Formula & Symmetry & Case & Theory & Remark & Result & observed \\
\hline
tetragonal ZnCdGe2P4 (102) surface & I-4, No. 82 & - & r²SCAN+rVV10 & - & surface energy γ 0.96 J/m2 & - \\
orthorhombic Ru2GdB2 & Fddd, No. 70 & - & r2SCAN meta-GGA & - & formation energy per atom -0.59 eV per atom & - \\
tetragonal Zn8ScSi7Sb16 (213) surface & I-4, No. 82 & - & r2SCAN meta-GGA & - & surface energy γ 0.63 J/m2 & - \\
monoclinic MgBi2O4 & C2/m, No. 12 & - & DD-RSH-CAM with spin-orbit coupling & - & theoretical minimum direct energy gap less the fundamental gap with the dielectric-dependent range-separated hybrid DD-RSH-CAM 0.57 eV & - \\
Ti5TaC5 & C2/m & interstitial S & r2SCAN meta-GGA & - & single-atom sulfur binding energy in the host 1.87 eV; change in cell volume induced by one extra sulfur atom 9.0 Å^3; M_tot(host cell + one S atom) − M_tot(host cell) 0.00 μB & - \\
C49 titanium disilicide & Cmcm, No. 63 & isolated Sb solute atom & r2SCAN meta-GGA & - & Sb solution energy E_sol 1.58 eV; solution energy of Sb at the solubility limit 1.58 eV; relaxation volume of the Sb solute 11.3 Å^3 & - \\
rhombohedral Al8Dy3Tb & R3m, No. 160 & - & r2SCAN meta-GGA & - & elongation of the equilibrium morphology 1; flatness of the Wulff polyhedron 1; weighted surface energy γ̄ (Wulff shape) 1.43 J/m2; E_form (5 nm NP) -0.371 eV per atom; sphericity (Wulff construction) 0.98 & - \\
Sr7ZrSi6O21 & R-3 & - & an estimate of Ce³⁺'s light (PBEsol ΔSCF and a learned potential's force constants) & - & estimated Ce³⁺ Stokes shift 0.44 eV; estimated bandwidth of each component of the Ce³⁺ emission doublet at 300 K 261 meV & - \\
tetragonal SnBeCu2Te4 & I-42m, No. 121 & - & r2SCAN meta-GGA & - & formation energy per atom -0.24 eV per atom & - \\
Li2TiVO5 & P4/nmm & - & r²SCAN+U & - & volumetric mass density 3.22 g/cm³; decomposition energy (negative if stable) 52 meV per atom & - \\
In2Sn3S7 & P21/m & - & the study of doping limits (r²SCAN, against HSE06's band edges) & - & n-type Fermi-level pinning position below the conduction band edge 0.604 eV; p-type pinning level E_pin − E_VBM 0.56 eV & - \\
Na2Pb3Br8 & R-3m & - & r²SCAN+rVV10 & - & average volume per atom 34.9 Å³/atom & - \\
rutile tin dioxide (110) surface & P4_2/mnm, No. 136 & - & HSE06, as a correction to r²SCAN+rVV10 & - & HSE06 ionization potential 9.21 eV; E_vac − E_CBM (HSE06, most stable face) 6.29 eV & SnO2 (P42/mnm): ionisation energy 8.6 eV, electron affinity 4.8 eV \\
YPd2Ga & Pnma & (101) surface & RPBE & on (101), with the saddle 0.50 eV below the gas & activation barrier E_a for dissociating gaseous H2S on the surface, calculated with the RPBE functional 0.00 eV & - \\
rhombohedral CoMn3Si4 & R3, No. 146 & - & GGA-PBEsol & - & bulk modulus 226 GPa & - \\
defect chalcopyrite zinc gallium selenide & - & - & r2SCAN meta-GGA & - & net magnetic moment μ 0.00 μ_B/atom & - \\